DFT results

compound & symmetry & case & experiment & functional & mean atomic volume [Å³ per atom] \\
\hline
trigonal TiAs$_2$O$_6$F$_2$ & P-3m1, trigonal & - & - & rVV10 & 14.2 \\
tetragonal CdGa$_2$SnAs$_4$ & I-42m, tetragonal & - & - & vdW-DF3-opt2 & 25.6 \\
tetragonal MgZr$_3$Ti$_2$ & P4/mmm, tetragonal & - & - & WC & 20.6 \\
cubic LiPF$_6$ & Fm-3m, cubic & - & - & DFT-HSE06 & 12.2 \\
tetragonal LiZn$_2$GaS$_4$ & I-42m, tetragonal & - & - & DFT-PBEsol & 19.4 \\
orthorhombic MgCd$_2$Zn$_3$Se$_6$ & Pmm2, orthorhombic & - & - & DFT-PBEsol & 24.8 \\
rock-salt PbSe & Fm-3m & - & volume = 28.45 Å³/atom (120 K, diffraction) & DFT (LDA) & 27.4 \\
rhombohedral BaAg$_4$Sb$_2$ & R-3m, rhombohedral & - & - & rev-vdW-DF2 & 24.3 \\
MgPtCuGa & F-43m & - & - & PET-OMAD-S (machine-learned potential) & 14.3 \\
tetragonal Li$_4$OBr$_2$ & I4/mmm, tetragonal & +1.5% uniaxial strain along [110] & - & PET-MAD-S 1.6 (machine-learned potential) & 15.2 \\
Ca2O2Br3 & C2/m & - & - & SevenNet-l3i5 (machine-learned potential) & 28.2 \\
K2Cd2OSe2 & C2/m & -1.5% biaxial strain in the (010) plane & - & MS-PBEl & 26.4 \\
monoclinic BeCu$_2$SnSe$_2$S$_2$ & C2, monoclinic & - & - & r2SCAN-L & 20.1 \\
Mg4SSeTe2 & Amm2 & - & - & DFT-HSE06 & 28.8 \\
tetragonal TiPtNi$_2$ & P4/mmm, tetragonal & - & - & LAK & 13.2 \\
monoclinic Cu$_2$ZnSnSe$_3$S & Cm, monoclinic & - & - & DFT-r2SCAN & 22.2 \\
orthorhombic Cs$_2$Ni$_2$CoS$_4$ & Fmmm, orthorhombic & - & - & r2SCAN+rVV10 & 23.6 \\
rhombohedral In$_4$AlAsSb$_4$ & R3m, rhombohedral & - & - & AM05 & 32.5 \\
Si4GeC3 & P-43m & - & - & rMS-RPBEl & 12.8 \\
zincblende ZnSe & - & -2% biaxial strain in the (110) plane & unstrained ZnSe (F-43m): volume = 22.55 Å³/atom (diffraction) & DFT-r2SCAN & 22.2 \\
tetragonal Co$_2$IrZn & P4/mmm, tetragonal & - & - & SevenNet-0 (machine-learned potential) & 12.4 \\
MgTe & Fm-3m & +1.5% biaxial strain in the (001) plane & unstrained MgTe (P63mc): volume = 33.00 Å³/atom (diffraction) & DFT-PBEsol & 26.3 \\
monoclinic Rb$_2$YScS$_4$ & P2/m, monoclinic & - & - & SevenNet-0 (machine-learned potential) & 26.4 \\
Br$_2$Cl$_2$Cs$_2$Pt & Pmm2 & biaxial ε$_∥$ = -3%, (001) plane & - & PET-OMAD-S (machine-learned potential) & 36.6 \\
trigonal K$_3$ClI$_2$ & P-3m1, trigonal & - & - & TM & 38.1 \\
tetragonal PdPt$_7$Si$_4$ & I-42m, tetragonal & - & - & HSE12 & 15.2 \\
GeBi2Te4 & R3m & - & GeBi2Te4 (R-3m): volume = 29.61 Å³/atom (diffraction) & r2SCAN+rVV10 & 33.1 \\
hexagonal CsLiTe & P-6m2, hexagonal & - & - & PBEsol+D3(BJ) & 34.0 \\
GeSi3 & R-3 & +1% biaxial strain in the (0001) plane & - & DFT-r2SCAN & 19.3 \\
tetragonal HfSiO$_4$ & I4$_1$/amd, tetragonal & - & volume = 10.73 Å³/atom (diffraction) & PET-OMat-S (machine-learned potential) & 11.0 \\
tetragonal TaCu$_2$Zn$_3$ & P4/mmm, tetragonal & - & - & PET-OMat-S (machine-learned potential) & 14.0 \\
trigonal MgThBr$_6$ & P-31m, trigonal & - & - & SevenNet-l3i5+D3(BJ) (machine-learned potential) & 33.8 \\